DFT results

| crystal | space group | case | theory | remark | result | experimental value |
|---|---|---|---|---|---|---|
| rhombohedral TiHfCN | R-3m | - | GGA-PBE | - | theoretical energy band gap 0.00 eV | - |
| B2 HfOs | - | - | PW91 | - | average volume per atom 17.3 A^3/atom | volume 16.99 Å³/atom (diffraction) |
| trigonal ordered In0.25Ga0.75Te | P3m1 | - | HSE06+D3(BJ) | - | theoretical Eg (direct) 0.906 eV | - |
| lonsdaleite Ge | - | - | r2SCAN+rVV10 | doubtful: so small a gap may close between the k-points | theoretical energy band gap 0.06 eV | - |
| monoclinic NbMo3S3Se2Te3 | Pm | uniaxial strain ∥ [100]: +2.25% | PBE+D3(BJ) | doubtful | average DOS within approximately ±0.4 eV of the Fermi level 0.280 states/eV per atom | - |
| AlTaC2 | P4/mmm | - | MACE-MPA-0 (machine-learned potential) | - | Hill shear modulus 118.0 GPa; Young's modulus E in the Hill approximation 300.4 GPa; elastic stiffness constant C11 409.5 GPa; elastic stiffness constant C12 129.6 GPa; elastic stiffness constant C13 127.5 GPa; elastic stiffness constant C33 400.3 GPa | - |
| orthorhombic SrSnO3 | Imma | -4.5% (001) biaxial strain | HSE06@PBE | - | theoretical energy band gap 3.79 eV | unstrained SrSnO3 (perovskite, Pnma): optical gap 4.06 eV |
| PbHgTe2 | R3m | +2.4% biaxial strain in the (0001) plane | PBE+D3(BJ) | - | average volume per atom 38.6 A^3/atom | - |
| cubic ordered Ge0.125Sn0.875 | P-43m | - | optB88-vdW | - | average volume per atom 34.9 A^3/atom | - |
| C15 CaPd2 | - | - | GGA-PBEsol | - | average DOS within approximately ±0.2 eV of the Fermi level 0.573 states/eV per atom | - |
| Mn6PtNi5 | P2/m | -2.4% biaxial strain in the (010) plane | GGA-PBE | - | average DOS within approximately ±0.4 eV of the Fermi level 0.692 states/eV per atom; spin polarization around the Fermi energy -36.32 %; maximum spin magnetic moment on a single atom 3.613 μB; total energy per atom referenced to zero strain 3.713 meV/atom; average in-plane stress (tensile positive) -1.598 GPa | - |
| rhombohedral Hf2Zr2C3N | R-3m | -3.6% (0001) biaxial strain | LAK | - | theoretical energy band gap 0.00 eV | - |
| Ni2AgCu3 | Pm | +2.4% biaxial strain in the (001) plane | GGA-PBEsol | - | average DOS within approximately ±0.2 eV of the Fermi level 0.651 states/eV per atom; total energy per atom referenced to zero strain 12.08 meV/atom; average in-plane stress (tensile positive) 6.649 GPa | - |
| KScSn2O6 | Amm2 | at 10 GPa | GGA-PBE | - | harmonic average of the effective mass of holes over crystal directions 1.597 m_e | - |
| delta-TiH2 | Fm-3m | - | SevenNet-l3i5 (machine-learned potential) | doubtful: the cell is unstable against strain in DFT | elastic stiffness constant C11 158.3 GPa; elastic stiffness constant C12 162.6 GPa; elastic stiffness constant C44 27.65 GPa | - |
| SrMn2As2 | P-3m1 | on the lattice of SrMn2P2 | rev-vdW-DF2 | - | total magnetic moment per atom 0.75 μ_B/atom | - |
| Zr3Tl | Pm-3n | - | r²SCAN | without LO-TO splitting | maximum zone-center phonon frequency (no LO-TO splitting) 251 cm⁻¹ | - |
| GeSnO4 | Cmmm | - | SevenNet-l3i5 (machine-learned potential) | - | ΔEf -1.58 eV atom⁻¹ | - |
| tetragonal VH2 | I4/mmm | same cell size and shape as CrH2 | GGA-PBEsol | - | average DOS within approximately ±0.4 eV of the Fermi level 0.439 states/eV per atom; highest phonon frequency at q = 0 for the cell used in the calculation 1538 cm⁻¹ | - |
| rhombohedral Ga6InN7 | R-3m | P = 6 GPa | GGA-PBEsol | - | length of lattice vector a 3.003 Å; lattice parameter c 51.66 Å; crystal density 7.792 g/cc; nearest-neighbor distance averaged over all atoms 2.114 Å; avg. NN distance at the Ga site (6 neighbors) 2.107 Å | - |
| orthorhombic SrPbTi2O6 | Pmm2 | P = 16 GPa | optB88-vdW | doubtful | harmonic average of the effective mass of holes over crystal directions 0.838 m_e | - |
| Sc2NbVMg4Sb4 | C222 | - | GGA-PBEsol | - | ΔEf -0.10 eV atom⁻¹ | - |
| InN | - | - | r²SCAN | doubtful: so small a gap may close between the k-points | theoretical energy band gap 0.07 eV | band gap 0.7 eV (wurtzite, 298 K, approximate) |
| tetragonal Pb2ZrNbO6 | I4mm | - | MACE-MPA-0 (machine-learned potential) | - | ΔEf -2.34 eV atom⁻¹ | - |